## rubidium graphite (RbC8) (Fddd, #70)
LDA results
computed band gap: 0.0 eV
expt.: band gap 0 eV (a metal, no gap)

## AlSb (F-43m), +2.4% biaxial strain in the (111) plane
PBE results
computed band gap: 0.7 eV
expt.: unstrained AlSb (F-43m): band gap 1.6 eV

## AuAlTeSe (Pmm2, #25), 6 GPa
PBEsol+D3(BJ) results
computed band gap: 0.0 eV

## Mg2ZrSiO6 (R3)
LDA results
computed band gap: 4.6 eV

## Pb3Zr2SnO9 (P4mm, #99)
PBE results
computed band gap: 2.3 eV

## Sc5Al3N8 (R-3m, #166)
r²SCAN results
computed band gap: 0.8 eV

## OsSnO (Pmn21), +2.4% biaxial strain in the (001) plane
HSE06@PBE results
computed band gap: 1.5 eV

## MgLu2O4 (I4/mmm, #139)
PBEsol results
computed band gap: 3.4 eV

## Sr2NbInO6 (Fm-3m, #225), 4.5 GPa
PBEsol results
computed band gap: 3.7 eV

## CuIn4GaS8 (F-43m, #216), +2% (111) biaxial strain
LDA results
computed band gap: 0.0 eV

## BaAl2SnO6 (P4/mmm, #123)
BLYP results
computed band gap: 0.0 eV

## CaZrAg2Pb2 (P-62m, #189), 2 GPa
PW91 results
computed band gap: 0.0 eV

## MgPbO2 (P4mm, #99)
rev-vdW-DF2 results
computed band gap: 1.6 eV

## gallium(III) phosphide (GaP) (R-3m, #166)
PBE results
computed band gap: 0.8 eV
expt.: GaP (phase not stated): band gap 2.26 eV (near room temperature)

## CdHgBr4, nanosheet
HSE06 results
computed band gap: 3.2 eV

## WTi2ReS8 (P-6m2, #187)
PBE results
computed band gap: 0.0 eV

## GaFe3O6 (R3, #146)
r²SCAN+rVV10 results
computed band gap: 1.4 eV

## MgTe2 (R-3m)
revPBE+D3(BJ) results
computed band gap: 0.0 eV

## WSTe, nanosheet
PBE results
computed band gap: 1.2 eV

## InGaAl2O6 (Cm, #8)
HSE06 results
computed band gap: 4.7 eV

## zirconium titanate (ZrTiO4) (P-4m2, #115), 2 GPa
GW (G₀W₀@LDA) results
computed band gap: 3.9 eV
expt.: ZrTiO4 (alloy, Pbcn) at ambient pressure: band gap 3.65 eV (diffuse reflectance at room temperature)

## BeLa2Sb2Te (P-6m2, #187), 6 GPa
r²SCAN results
computed band gap: 0.5 eV

## CsCl-type cesium bromide (Pm-3m, #221)
HSE06@PBE results
computed band gap: 5.8 eV
expt.: band gap 7.18 eV

## CdGe2I6 (P-3m1), +2.25% shear strain between [11-20] and [1-100]
HSE06@PBE results
computed band gap: 2.5 eV

## K2CuAs (Cmcm, #63), -1.5% (001) biaxial strain
PBE0 results
computed band gap: 2.5 eV

## Ta2S5 (Cmmm, #65)
HSEsol results
computed band gap: 0.0 eV

## Ti5TaO10 (Amm2, #38)
LDA results
computed band gap: 0.0 eV

## Si2GeSn (P3m1, #156)
B3LYP results
remark: doubtful: the step to a band edge, which was taken from another method's bands, may not hold here
computed band gap: 0.0 eV

## wurtzite indium(III) nitride
PBE0 results
computed band gap: 1.4 eV
expt.: band gap 0.7 eV (approximate)

## Pb2SnTaO6 (P4/mmm)
PBE results
computed band gap: 0.0 eV

## BiInSe2Te, nanosheet
SCAN results
computed band gap: 1.0 eV

## boron antimonide (BSb), nanosheet
PBEsol results
computed band gap: 0.0 eV